O2 molecule at an interstitial site in amorphous InGaZnO with an In:Ga:Zn ratio of 1:2:1, for EF at the CB minimum and a reservoir of O2 gas, at the edge of a void where it settles at charge 0 as triplet O2 with a 2.37 Å O–Zn bond, the remaining O having zero metal coordination
functional: HSE06
remark: a learned potential made the glass; not checked against measurements, and a related check on crystals missed; without dispersion; one site in one model; includes a lasting rearrangement of the glass
defect formation energy, q = 0: 1.24 eV
defect formation energy, q = -1: 0.42 eV
defect formation energy, q = -2: -0.26 eV

amorphous InGaZnO4, O atom (bonded to 2 In and 1 Ga; 2.26 Å from the defect) at interstitial H (charge +1; as a hydroxyl; nearest metals Ga at 2.5 Å, In at 2.7 Å, In at 2.8 Å, Ga at 3.1 Å and In at 3.1 Å)
functional: HSE06 on r2SCAN geometries
remark: such values missed their lab check; a learned potential made the glass
¹⁷O quadrupolar coupling constant C_Q: 4.97 MHz

Al2Au (space group Fm-3m), interstitial nitrogen (N_{i}) diffusion, at the highest-energy saddle point for 3D diffusion, N coordinated by 2 Al and 1 Au
functional: r2SCAN
minimum N-Al distance: 1.80 Å
minimum N-Au distance: 2.23 Å
d(N–nearest ideal Al site): 1.53 Å
jump length of N: 0.96 Å

RuO(C2H4)F3(a) → RuOF3(a) + C2H4(a) on the ruthenium (0001) surface
functional: r2SCAN+rVV10//rev-vdW-DF2
remark: this method puts whole depositions too far uphill
reaction energy with each species adsorbed separately: -0.52 eV

gas-phase dissociation TiCp(OMe)3 → TiCp(OMe)2 + OCH3
functional: PBE0-D3(BJ)//ωB97X-D3(BJ)
remark: not checked against measurements
D_0: 3.36 eV

amorphous Zn2SiO4, reaction Si-O + H2O → Si-OH + H-O of one molecule with one Si-O bond, at one 1.66 Å bond picked as typical, with the attacked Si bonded to 4 O, and the leaving O to 2 Si and 1 Zn at angles of 120° and 121° to the bond, at the transition state
functional: r2SCAN+rVV10
remark: a learned potential made the glass; other bonds change too; the highest of 2 saddles
net charge on the attacked Si by Bader partitioning: 3.22 e
Bader charge of the leaving oxygen: -1.51 e
AIM charge on the oxygen atom from the reactant molecule: -1.47 e
net Bader charge on the transferring H: 0.65 e

Al2Zr3 (space group P42/mnm)
functional: optB88-vdW//rev-vdW-DF2
heat of formation: -0.4 eV per atom
measured: formation enthalpy = -245 kJ/mol (tetragonal Al2Zr3 type (tP20), 298 K, solution calorimetry in liquid Al)

amorphous indium gallium oxide with an atomic In:Ga ratio of 2:1, O atom (bonded to 4 In; 2.87 Å from the defect) at an O vacancy (charge +2; the missing O was bonded to 2 In and 1 Ga; nearest metals Ga at 1.8 Å, In at 2.5 Å, In at 2.6 Å, In at 2.9 Å and In at 3.4 Å)
functional: r2SCAN
remark: not checked against measurements; a learned potential made the glass; includes a lasting rearrangement of the glass; without the cell's charged background, about 0.2 eV higher per unit of positive charge; with the core hole its sign may differ
initial-state O 1s binding energy relative to the average for oxygen in the defect-free film: -0.09 eV
defect-induced initial-state shift in the O 1s binding energy of the same atom: 0.19 eV

the reaction cyclo[CCHCHCHCH]* → CHCHCHCHC* on Ir(211)
functional: RPBE//rev-vdW-DF2
remark: not checked against measurements
reaction energy with each species adsorbed separately: -0.46 eV

4H-SiC (space group P63mc), magnesium-for-silicon substitution, 4H phase, silicon k position, q = -2, 1×10²⁶ defects/m³, orientation-averaged, no scattering by free electrons or holes
functional: r2SCAN + T-matrix and Boltzmann transport
remark: this method missed its lab check on dopants that give free carriers; the defect's scattering is probably a little low
κL reduction at 300 K: 30 %
excess thermal resistivity at 300 K: 1.0 m K/kW

an O vacancy with added 2 H near the interface of amorphous HfO2 on amorphous SiO2, 0.3 Å into the amorphous HfO2 from interface 1
functional: HISS
remark: one site in one model; a lower structure may be missing; the passivant doesn't stay bonded at the defect; a nearby site is lower; a lower state of another sort isn't counted; an unsure charge correction; not checked against measurements
passivation energy gain relative to 2 free H atoms (positive = bound), for the Fermi level at EV in a-HfO2: 10.26 eV

the reaction AlBr2Cl* → AlBr2* + Cl* on Al/Sc-terminated Al3Sc(111)
functional: rev-vdW-DF2
length of the breaking Al-Cl bond in the transition state: 2.88 Å
ν_imag of the transition state (magnitude, slab frozen): 36 cm-1
transition-state net Bader charge of the adsorbate: -1.25 e
ΔZPE‡ (forward): -0.01 eV